DFT results

crystal	symmetry	system	method	remark	computed VBM–CBM gap [eV]	experiment
orthorhombic GeSc₂Se₂Te₂	Imm2, no. 44	-	PBEsol0	doubtful: the step to a band edge, which was taken from another method's bands, may not hold here	1.28	-
cubic LaAlO3	Pm-3m	+3% uniaxial strain along [001]	WC	-	2.92	unstrained LaAlO3 (amorphous): band gap = 5.6 eV
wurtzite CdO	-	+3% biaxial strain in the (11-20) plane, other dimensions held	DFT (r2SCAN)	doubtful: the gap is so narrow that the bands may be crossed or inverted	0.11	unstrained CdO (rock-salt, Fm-3m): band gap = 0.8 eV (298 K, indirect)
tetragonal ordered Cd₀.₂₅Mg₀.₅Zn₀.₂₅Te	P4̄2m, no. 111	+1% uniaxial strain along [100]	HSE06@PBE	-	2.32	-
cubic cesium ruthenium chloride (Cs₂RuCl₆)	Fm3̄m, no. 225	-0.75% uniaxial strain along [001]	DFT (PBEsol)	-	0.00	-
PbSnO3	Pm-3m	on the lattice of PbTiO3	DFT (LDA)	-	2.90	unstrained PbSnO3 (Fd-3m): band gap = 2.8 eV (powder, UV-vis diffuse reflectance)
Bi2ScAlO6	P4/mmm	-	hybrid DFT (HSE06)	-	1.86	-
rhombohedral PbCdSeTe	R3m, no. 160	+1.6% uniaxial strain along [0001], other dimensions held	revTPSS	-	0.24	-
α-GeSe	Pnma	-	B3PW91	-	1.59	band gap = 1.2 eV (optical)
W₂MoS₄Se₂	-	2D form, +1.5% biaxial strain in its plane	DFT (r2SCAN)	-	1.66	-
tetragonal Rb₅PI₂	P4/mmm, no. 123	at 2 GPa	PBE0@PBE	-	2.38	-
trigonal Cs₃BiSbBr₉	P3m1, no. 156	+2.4% uniaxial strain along [1-100]	DFT (PBE)	-	2.32	-
HgTe	P3221	-	GW (G₀W₀@PBE)	-	1.13	HgTe (F-43m): band gap = 0.0 eV (300 K)
rhombohedral ordered PbS₀.₅Se₀.₅	R3̄m, no. 166	-	HSE06@PBE	-	0.81	PbS0.5Se0.5 (alloy, Fm-3m): band gap = 0.33 eV (300 K)
Sn₃SSe₅	-	2D form	LAK	-	1.41	-
monoclinic tin cadmium oxide (Sn₇CdO₈)	Cm, no. 8	-	HSE06@PBE	doubtful: the step to a band edge, which was taken from another method's bands, may not hold here	0.70	-